Simulation summary

* orthorhombic Si12C10SnGe in Amm2: r²SCAN density 3.787 g/cm³, mean distance to the nearest neighbour 1.944 Å, lattice constant a 10.07 Å, lattice constant b 6.172 Å, lattice constant c 9.154 Å, mean distance from Ge to its 4 nearest neighbours 2.359 Å
* TaVWSi6 in I4mm, (110) surface, 9.0 Å film: MACE-MPA-0 (machine-learned potential) surface energy 1.73 J/m2
* willemite-II trisilicon tetranitride in I-43d, Se_N, on 1 of 16 sublattice sites: SevenNet-0 (machine-learned potential) substitution energy 5.16 eV
* CdSnSi2O7 in C2, In substituting for Si, 1 in 6: PBEsol computed widest gap near the Fermi level 2.373 eV, computed gap between filled and empty levels 0.000 eV
* wurtzite magnesium telluride in P63mc, (11-20) surface plane, d_slab = 13.8 Å: r²SCAN+D4 electron affinity 2.88 eV
* ferrite (elemental iron), (001) surface plane, d_slab = 14.2 Å: PBE density of states within about 0.2 eV of the Fermi level 1.106 states/eV per atom, spin polarisation near the Fermi level -2.58 %, largest spin moment on one atom 2.943 μB
* hexagonal iron germanide Fe3Ge in P63/mmc: LDA net magnetic moment 0.97 μB/atom; vs observed: saturation moment per atom = 1.65 μB (Ni3Sn type (D019), extrapolated to 0 K)
* triclinic Ge2BiSbTe5 in P1, neutral Bi_i, pure-element reservoirs, 36-atom supercell: PBEsol formation energy 0.19 eV
* B1 yttrium monobismuthide: PBE computed band gap 0.00 eV; vs observed: band gap = 0 eV (metallic, no gap)
* half-Heusler hafnium nickel stannide in F-43m, (110) surface plane, d_slab = 8.6 Å: r²SCAN surface energy 2.10 J/m2
* monoclinic GST225 in Cm, (010) surface plane, d_slab = 12.0 Å: PW91 (remark: doubtful: it includes the strain energy of another functional's geometry) surface energy 0.07 J/m2
* tetragonal Ga2PAs in P-4m2, (100) surface plane, d_slab = 9.8 Å: PBEsol computed smallest direct gap 1.296 eV; vs observed: GaP0.5As0.5 (alloy, F-43m): smallest direct gap = 2.04 eV (polycrystal, 1e+17 carriers per cm³, 300 K, electroreflectance)
* tetragonal CoPd2Ni2 intermetallic in I4mm, (110) surface plane, d_slab = 5.6 Å: PBEsol surface energy 2.22 J/m2
* trigonal ScGe2SbS5 in P3m1, 2D sheet, 2-layer-thick film: rev-vdW-DF2 mean distance to the nearest neighbour 2.639 Å, height between the outermost atoms 27.83 Å, mean spacing of the layers 15.36 Å
* tetragonal Al4PSbAs2 in I-4: PBEsol (remark: doubtful) mean electron effective mass 0.28 m_e
* Nb2Mo2SSe7 in P3m1: PBE+D3(BJ) density of states within about 0.4 eV of the Fermi level 0.385 states/eV per atom